First-principles data

crystal  symmetry  experiment  theory  volume [Å³ per atom]
hexagonal Pd2Si  -  volume 13.94 Å³/atom (diffraction)  DFT (PBEsol)  13.9
Al3Ga3Pd4La2  P6/mmm, #191  -  DFT (PBEsol)  18.1
Ti2SiGeO8  Immm, #71  -  r2SCAN meta-GGA  9.5
FePdNi2  I4/mmm  -  MACE-MPA-0 (machine-learned potential)  12.4
ZnK4AsP  R3m, #160  -  r2SCAN meta-GGA  35.3
SnPbTe2  R-3m, #166  -  DFT (PBE)  34.7
Cu5Pt  C2/m, #12  -  EAM (force field)  11.7
Sn2Ni3Sb2  C2/m, #12  -  PET-OMat-S (machine-learned potential)  18.5
Cd3ZnTe4  Pm-3m, #221  -  r2SCAN meta-GGA  27.2
HfGe2Si3N8  Pm, #6  -  DFT (PBEsol)  12.1
Nb2TaTi2HfN6  Pmm2, #25  -  DFT (PBE)  10.6
PtZrSi2  Pmn2_1, #31  -  PET-MAD-S 1.6 (machine-learned potential)  15.7
Sn2SeO3  R-3m, #166  -  DFT (PBEsol)  17.0
WIn2O6  P4_2/mnm, #136  -  PET-OMat-S (machine-learned potential)  12.9
TaMoN2  P-3m1  -  DFT (PBE)  10.5
FePt  R-3m  FePt (P4/mmm): volume 13.80 Å³/atom (diffraction)  PET-OMat-S (machine-learned potential)  13.4
cubic Ag2O  Pn-3m, #224  volume 17.98 Å³/atom (diffraction)  revPBE  19.5
NbMnC2  P6_3/mmc, #194  -  MACE-MPA-0 (machine-learned potential)  9.9
scheelite-type CaMoO4  I41/a  volume 12.99 Å³/atom (298 K, diffraction)  DFT (PBE)  13.5
Hg8SeSTe6  Amm2  -  DFT (PBEsol)  32.6
Ni9PtCoFe  P3m1, #156  -  DFT (PBE)  11.4
GaInN2  Pm, #6  -  DFT (PBE)  13.9
SnZnO3  C2/m, #12  -  r2SCAN meta-GGA  12.2
Pd3Rb2Te4  Fddd, #70  -  MACE-MPA-0 (machine-learned potential)  32.0